Simulation summary

* intermetallic U2Ru2Sn (P4/mbm, tetragonal), (100) surface plane: DFT-r2SCAN surface energy γ 1.41 J/m²
* SnGe7Te8 (R3m), interstitial Ge: the study of a defect in DD-RSH-CAM (with r2SCAN+rVV10's lattice and size correction) DD-RSH-CAM donor ionization energy 0.28 eV, acceptor charge transition level (CTL) of the defect above E_V in DD-RSH-CAM 0.15 eV, DD-RSH-CAM depth of the defect's deepest level from the nearer band edge 0.17 eV
* yttrium gallium nitride Y3GaN2 (P63/mmc, hexagonal): r2SCAN+rVV10 shear modulus 76 GPa, E-modulus 187 GPa
* chalcopyrite magnesium silicon nitride: a hybrid's calculation of manganese's light (HSE06 ΔSCF on r2SCAN+U's structure, scaled to measurement) Mn²⁺ photoluminescence (PL) energy 1.93 eV
* Sr2ZnGe2O7 (P-421m), (201) surface: DFT-r2SCAN surface energy γ 0.95 J/m²
* LiB (P63/mmc), (10-10) surface: DFT-r2SCAN surface energy γ 0.64 J/m²
* Fe7Ir (Im-3m), (211) surface: DFT-r2SCAN surface energy γ 2.63 J/m²
* intermetallic HfMnNi6 (Fm-3m, cubic): DFT-r2SCAN formation energy -0.28 eV/atom
* TiNb2Mo (Fm-3m): DFT-r2SCAN largest atomic magnetic moment 0.69 μB, net magnetization 0.00 T, absolute DOS spin polarization at E_F 0.00 %, energy gain of the FM state over the most stable alternative spin configuration -13 meV per magnetic atom
* GeSi2O6 (C2/c, monoclinic): DFT-r2SCAN shear modulus 25 GPa, E-modulus 57 GPa
* Al4CON2 (I-42m, tetragonal): r2SCAN+rVV10 formation energy -1.54 eV/atom
* intermetallic Fe3Al3Sn2 (P-1, triclinic): DFT-r2SCAN bulk elastic modulus 94 GPa
* NbSiAs (P4/nmm, tetragonal): DFT-r2SCAN weighted surface energy of the Wulff shape 1.44 J/m², percentage area of the main crystallographic form in the equilibrium habit 37 %, Wulff shape flatness 1.79, elongation of the Wulff shape 1, equilibrium crystal shape (ECS) sphericity Ψ 0.88, formation energy ΔE_f for a 5 nm crystallite -0.446 eV/atom
* Al15Ge16O45(BO3) (P3, trigonal): DFT-r2SCAN V/N 11.7 Å³/atom
* lithium manganese iodide Li2MnI6 (R-3, rhombohedral): r2SCAN+rVV10 largest atomic magnetic moment 3.58 μB, net magnetization 0.12 T, energy gain of the FM state over the most stable alternative spin configuration 7 meV per magnetic atom
* intermetallic Ta2NbRe (Fm-3m, cubic), (110) surface plane: DFT-r2SCAN surface energy γ 2.80 J/m²